First-principles data

HfZr6N7 (C2/m), neutral O interstitial, 28-atom cell, from the pure elements / SevenNet-l3i5 (machine-learned potential) / formation energy -0.82 eV
RbIF, (101) film, about 8 Å thick (on the ordered crystal's own axes) / HLE17 / theoretical band gap 2.03 eV
orthorhombic hafnium manganese nitride Hf<sub>3</sub>MnN (#63), neutral N vacancy (V<sub>N</sub>), simulation box of 30 atoms / optPBE-vdW / density of states within about 0.4 eV of the Fermi level 0.841 states/eV per atom
TlPbBr3 (Cmcm), (110) surface, 12.4 Å film / r²SCAN+rVV10 / electron affinity 3.35 eV
orthorhombic Sr<sub>5</sub>Sn<sub>3</sub> intermetallic (#69), As incorporated on the Sn sublattice (As<sub>Sn</sub>) (8-fold site), 1 of 12 replaced / r²SCAN+D3(BJ) / substitution energy -0.73 eV
trigonal cesium aluminum bismuth hydride CsAlBiH (#156) / r2SCAN / lattice constant a 4.575 Å / lattice constant c 6.718 Å / density 5.043 g/cm³ / mean distance to the nearest neighbour 2.243 Å / mean distance from Al to its nearest neighbour 1.645 Å
orthorhombic Ca<sub>2</sub>LaRh intermetallic (#63), (110)-oriented surface, film thickness 11.2 Å / r²SCAN+SOC / density of states within about 0.2 eV of the Fermi level 0.761 states/eV per atom
rhombohedral Al<sub>4</sub>NP<sub>3</sub> (#160) / MACE-MPA-0+D3(BJ) (machine-learned potential) / shear modulus (Hill average) 40.86 GPa / Young's modulus (Hill average) 108.7 GPa / elastic constant C11 158.5 GPa / elastic constant C12 75.97 GPa / elastic constant C13 70.13 GPa / elastic constant C33 213.6 GPa
D019 Ti3Sn (P63/mmc) / PBEsol / density of states within about 0.4 eV of the Fermi level 1.210 states/eV per atom
beta-indium monoselenide, Ir incorporated on the Se sublattice (Ir<sub>Se</sub>), 1 of 16 replaced / rVV10 (remark: doubtful) / substitution energy 3.38 eV
rhombohedral Nb<sub>3</sub>Mo<sub>3</sub>AgAl intermetallic (#146), neutral Ag vacancy (V<sub>Ag</sub>), simulation box of 32 atoms / LDA / density of states within about 0.4 eV of the Fermi level 1.015 states/eV per atom
cubic strontium tantalum oxide Sr<sub>3</sub>Ta<sub>4</sub>O<sub>12</sub> (#204), neutral interstitial O (O<sub>i</sub>), simulation box of 38 atoms / LDA / density of states within about 0.4 eV of the Fermi level 0.118 states/eV per atom
cinnabar (HgS) (P3221), Mo substituting for Hg, 1 in 12 / rVV10 (remark: doubtful: the moment doesn't fit the electron count, so bands are partly filled on this k-mesh) / net spin moment of the cell 2.222 μB / largest spin moment on one atom 1.592 μB
tetragonal AuIn<sub>8</sub> intermetallic (#139), (100)-oriented surface, film thickness 19.6 Å / HSE06 / work function 3.84 eV
tetragonal VGa<sub>3</sub> intermetallic (#139), (100)-oriented surface, film thickness 7.4 Å / PBEsol / theoretical band gap 0.00 eV
cubic Sc<sub>3</sub>SiC (#221) / HSE12 / density of states within about 0.4 eV of the Fermi level 0.344 states/eV per atom / shear modulus (Hill average) 100.9 GPa / Young's modulus (Hill average) 236.2 GPa / elastic constant C11 279.9 GPa / elastic constant C12 38.97 GPa / elastic constant C44 89.67 GPa
hexagonal francium zinc arsenide FrZnAs (#187), (11-20)-oriented surface, film thickness 10.6 Å / HSE06 / theoretical smallest direct gap 1.491 eV
Ba2Si (Pnma) / r2SCAN / formation energy -0.45 eV per atom [expt.: formation enthalpy -107 kJ/mol (powder, Knudsen effusion vapour pressures)]
Al$_{3}$GaInSb$_{5}$ (P1, triclinic), Tl-on-Al substitution (site 3 of 3), 1 of 9 replaced / DD-RSH-CAM / theoretical widest gap near the Fermi level 0.938 eV / theoretical gap between filled and empty levels 0.938 eV
tetragonal barium iridium nickel arsenide BaIrNiAs<sub>2</sub> (#119), (100)-oriented surface, film thickness 10.0 Å / rev-vdW-DF2 / density of states within about 0.2 eV of the Fermi level 0.678 states/eV per atom
orthorhombic In<sub>2</sub>Al<sub>2</sub>PAs<sub>3</sub> (#38), Sn incorporated on the As sublattice (Sn<sub>As</sub>) (site 1 of 2), 1 of 12 replaced / r2SCAN / net spin moment of the cell 0.917 μB / largest spin moment on one atom 0.138 μB
monoclinic lead zirconate (#14), N incorporated on the O sublattice (N<sub>O</sub>) (next to 3 Zr), 1 of 24 replaced / PBE0-1/3 / theoretical gap between filled and empty levels 3.714 eV / net spin moment of the cell 1 μB / largest spin moment on one atom 0.719 μB
cubic VCr<sub>2</sub>Mn intermetallic (#216), (110)-oriented surface, film thickness 6.0 Å / r²SCAN+rVV10 (remark: doubtful: the run may have ended in a false, metastable or unconverged electronic or spin state) / surface energy 3.56 J/m²
tetragonal Hf<sub>2</sub>AgCu intermetallic (#99), neutral Cu vacancy (V<sub>Cu</sub>), simulation box of 32 atoms / HSE06 / density of states within about 0.4 eV of the Fermi level 0.431 states/eV per atom